r2SCAN run on orthorhombic Ti3PdPt2 [#65] finished: largest sphere-integrated spin magnetic moment = 0.62 Bohr magnetons
r²SCAN+U run on monoclinic Ca5MnO6 [#12] finished: largest sphere-integrated spin magnetic moment = 4.35 Bohr magnetons
r²SCAN+U run on monoclinic Mo2P4O15 [#14] finished: largest sphere-integrated spin magnetic moment = 0.43 Bohr magnetons, relative energy of the lowest-lying non-altermagnetic spin structure (lowest altermagnet taken as zero) = -1.9 meV per magnetic atom
r²SCAN+rVV10 run on Bi2MnTe4 [C2/m] finished: largest sphere-integrated spin magnetic moment = 4.43 Bohr magnetons [measured: Bi2MnTe4 (R-3m): ordered moment 4.04 μB (for Mn, 10 K, neutron powder diffraction)]
r2SCAN run on monoclinic Fe5Te4 [#12] finished: largest sphere-integrated spin magnetic moment = 2.96 Bohr magnetons
r2SCAN run on monoclinic Gd3ONS2 [#12] finished: largest sphere-integrated spin magnetic moment = 6.87 Bohr magnetons
r²SCAN+U run on orthorhombic MgMnO3 [#62] finished: largest sphere-integrated spin magnetic moment = 2.55 Bohr magnetons, avg. spin splitting (VBM − 1 eV to VBM) = 0.035 eV, average spin splitting in the lowest 1 eV of unoccupied states = 0.022 eV, relative energy of the lowest-lying non-altermagnetic spin structure (lowest altermagnet taken as zero) = 1.3 meV per magnetic atom [measured: MgMnO3 (R-3): ordered moment 2.527 μB (for Mn, 3 K, powder neutron diffraction)]
r2SCAN run on Na3Mg2US6 [C2/m] finished: largest sphere-integrated spin magnetic moment = 1.20 Bohr magnetons
r²SCAN+rVV10 run on monoclinic BaRuCl6 [#15] finished: largest sphere-integrated spin magnetic moment = 1.29 Bohr magnetons, relative energy of the lowest-lying non-altermagnetic spin structure (lowest altermagnet taken as zero) = -8.6 meV per magnetic atom
r²SCAN+rVV10 run on monoclinic Tl2TcCl4F2 [#12] finished: largest sphere-integrated spin magnetic moment = 1.62 Bohr magnetons
r2SCAN run on Ti6InGa2 [P42/mnm] finished: largest sphere-integrated spin magnetic moment = 0.83 Bohr magnetons, relative energy of the lowest-lying non-altermagnetic spin structure (lowest altermagnet taken as zero) = -9.8 meV per magnetic atom
r2SCAN run on InRuO4 [P2/c] finished: largest sphere-integrated spin magnetic moment = 1.40 Bohr magnetons
r²SCAN+U run on monoclinic Ba3Ti2VO9 [#12] finished: largest sphere-integrated spin magnetic moment = 0.78 Bohr magnetons
r²SCAN+U+rVV10 run on trigonal Rb3Ag2NiBr9 [#164] finished: largest sphere-integrated spin magnetic moment = 1.52 Bohr magnetons
r2SCAN run on V2Pd2Pt [Cmmm] finished: largest sphere-integrated spin magnetic moment = 1.24 Bohr magnetons
r²SCAN+U run on orthorhombic perovskite ScVO3 finished: largest sphere-integrated spin magnetic moment = 1.51 Bohr magnetons, avg. spin splitting (VBM − 1 eV to VBM) = 0.003 eV, average spin splitting in the lowest 1 eV of unoccupied states = 0.005 eV, relative energy of the lowest-lying non-altermagnetic spin structure (lowest altermagnet taken as zero) = 0.3 meV per magnetic atom
r²SCAN+rVV10 run on monoclinic Li3Sr2USe6 [#12] finished: largest sphere-integrated spin magnetic moment = 1.35 Bohr magnetons
r2SCAN run on rhombohedral GdAl3 [#166] finished: largest sphere-integrated spin magnetic moment = 7.17 Bohr magnetons
r2SCAN run on orthorhombic Cr5Rh6Pt [#71] finished: largest sphere-integrated spin magnetic moment = 2.88 Bohr magnetons
r²SCAN+U+rVV10 run on tetragonal Cs3Mn2Br7 [#139] finished: largest sphere-integrated spin magnetic moment = 4.52 Bohr magnetons
r2SCAN run on orthorhombic ordered Rb0.5K0.5Fe2S3 [#38] finished: largest sphere-integrated spin magnetic moment = 3.08 Bohr magnetons, relative energy of the lowest-lying non-altermagnetic spin structure (lowest altermagnet taken as zero) = -0.8 meV per magnetic atom
r²SCAN+rVV10 run on monoclinic Na2Ag3Cl8 [#12] finished: largest sphere-integrated spin magnetic moment = 0.33 Bohr magnetons
r2SCAN run on tetragonal MoCoZn [#107] finished: largest sphere-integrated spin magnetic moment = 1.55 Bohr magnetons
r²SCAN+U run on Li6CoO4 [P42/nmc] finished: largest sphere-integrated spin magnetic moment = 2.47 Bohr magnetons